Simulation summary

compound & symmetry & case & theory & result & experiment \\
\hline
tetragonal ordered Ta$_{0.5}$Nb$_{0.5}$Mo & #123 & - & rSCAN & ΔH$_f$ -0.17 eV per atom & - \\
cubic AgCdIrH$_6$ (silver cadmium iridium hydride) & #216 & - & PBEsol & hole effective mass (harmonic mean over directions) 0.841 m_e; G$_{VRH}$ 4.93 GPa; modulus of elasticity (Hill average) 14.51 GPa; second-order elastic constant C$_{11}$ 100.8 GPa; second-order elastic constant C$_{12}$ 75.42 GPa & - \\
VNi2Ag & P4/mmm & on the lattice of VPd2Ag & HSE06 & lowest zone-centre optic mode frequency (negative when imaginary) 53.43 cm⁻¹ & - \\
tetragonal lithium indium diselenide (LiInSe$_2$) & #115 & - & r2SCAN+D3(BJ) & theoretical electronic band gap 1.73 eV & LiInSe2 (Pna21): band gap 2.83 eV (300 K, UV-vis-NIR transmission) \\